Formula & Space group & Functional & Volume [Å³ per atom] & experimental value \\
\hline
Fe$_{2}$InSnO$_{6}$ & P1 & r²SCAN+U & 11.5 & - \\
Pd$_{7}$SnP$_{2}$ & I4/mmm & r2SCAN & 15.5 & - \\
Ac$_{2}$SeS$_{2}$ & P$\bar{3}$m1 & r²SCAN+rVV10 & 30.6 & - \\
HfZr & Pmma & r2SCAN & 22.9 & - \\
Y$_{4}$SiCBi & Cmcm & r2SCAN & 25.1 & - \\
CrCmTeO$_{6}$ & P$\bar{3}$1c & r²SCAN+U & 12.9 & - \\
SrCaLa & P4/nmm & r2SCAN & 45.8 & - \\
Fr$_{2}$SiS$_{3}$ & C2/m & r²SCAN+rVV10 & 34.0 & - \\
MoCrRh$_{6}$ & P4/mmm & r2SCAN & 13.8 & - \\
Sr6Pd3Pt & P21/m & r2SCAN & 32.9 & - \\
NiMnTeS & R3m & r²SCAN+rVV10 & 20.6 & - \\
KZn2PuCl8 & R-3 & r²SCAN+rVV10 & 26.5 & - \\
Na$_{3}$Ce$_{3}$PuS$_{8}$ & R$\bar{3}$m & r²SCAN+rVV10 & 25.4 & - \\
Ba$_{2}$AgIn & P2$_{1}$/m & r2SCAN & 39.1 & - \\
Li$_{4}$ZnBr$_{6}$ & Cc & r²SCAN+rVV10 & 25.6 & - \\
MgNi$_{2}$Si & Pnma & r2SCAN & 13.1 & - \\
SrPd$_{9}$Ge$_{3}$ & C2/m & r2SCAN & 16.4 & - \\
Zr$_{6}$ON & R32 & r2SCAN & 18.1 & - \\
Na$_{3}$PO$_{2}$S$_{2}$ (sodium phosphorodithioate) & Pbca & r2SCAN & 18.0 & volume 18.17 Å³/atom (diffraction) \\
BaPdIn$_{4}$ & Pmma & r2SCAN & 26.6 & - \\
Rb$_{2}$MgH$_{2}$F$_{2}$ & I4/mmm & r2SCAN & 16.3 & - \\
Ca$_{3}$AgGa$_{3}$Ge$_{2}$ & P$\bar{6}$2m & r2SCAN & 21.0 & - \\
Co25Ni4 & I-43m & r2SCAN & 10.8 & - \\
CrSb2F12 & P-1 & r²SCAN+U+rVV10 & 13.1 & - \\
LiICl$_{6}$ & C2/m & r²SCAN+rVV10 & 25.3 & - \\
Ba$_{8}$EuB$_{6}$N$_{12}$ & Pm$\bar{3}$m & r2SCAN & 18.6 & - \\
La3Mg5 & Im-3m & r2SCAN & 30.0 & - \\
CrSbO$_{4}$ (chromium antimonate) & P2$_{1}$/c & r²SCAN+U & 10.9 & - \\
HfPt$_{2}$Au & Pmmn & r2SCAN & 16.7 & - \\
Lu4PdGa12 & Im-3m & r2SCAN & 17.8 & - \\
Au$_{8}$Zn$_{5}$Ga & I$\bar{4}$ & r2SCAN & 17.1 & - \\
MgNiCm2O6 & R-3 & r²SCAN+U & 11.1 & - \\